{"formula": "Ta3V3C", "sg": "Fd-3m", "xc": "DFT (r2SCAN)", "remark": "metallic, and in good metals electrons carry most of the heat", "K/G": 2.29, "speed of sound (longitudinal) [km/s]": 5.55, "shear-wave speed c_s [km/s]": 2.92, "mean sound speed [km/s]": 3.26, "Debye temperature (Θ_D) [K]": 401, "minimum lattice thermal conductivity [W/(m·K)]": 1.1}
{"formula": "3R-niobium(IV) selenide", "xc": "r²SCAN+rVV10", "remark": "metallic, and in good metals electrons carry most of the heat", "K/G": 1.71, "speed of sound (longitudinal) [km/s]": 3.62, "shear-wave speed c_s [km/s]": 2.07, "mean sound speed [km/s]": 2.30, "Debye temperature (Θ_D) [K]": 243, "minimum lattice thermal conductivity [W/(m·K)]": 0.54, "measured": "NbSe2 (layered hexagonal, P63/mmc): Debye temperature = 224 K (single crystal, calorimetric, specific heat)"}
{"formula": "TiMnGe (titanium manganese germanide)", "sg": "P6̄2m", "xc": "DFT (r2SCAN)", "remark": "metallic, and in good metals electrons carry most of the heat", "K/G": 1.51, "speed of sound (longitudinal) [km/s]": 5.81, "shear-wave speed c_s [km/s]": 3.45, "mean sound speed [km/s]": 3.82, "Debye temperature (Θ_D) [K]": 458, "minimum lattice thermal conductivity [W/(m·K)]": 1.1}
{"formula": "Mn-Au-Zn compound MnAuZn", "sg": "P6̄2m", "xc": "DFT (r2SCAN)", "remark": "metallic, and in good metals electrons carry most of the heat", "K/G": 2.88, "speed of sound (longitudinal) [km/s]": 3.82, "shear-wave speed c_s [km/s]": 1.86, "mean sound speed [km/s]": 2.09, "Debye temperature (Θ_D) [K]": 248, "minimum lattice thermal conductivity [W/(m·K)]": 0.66}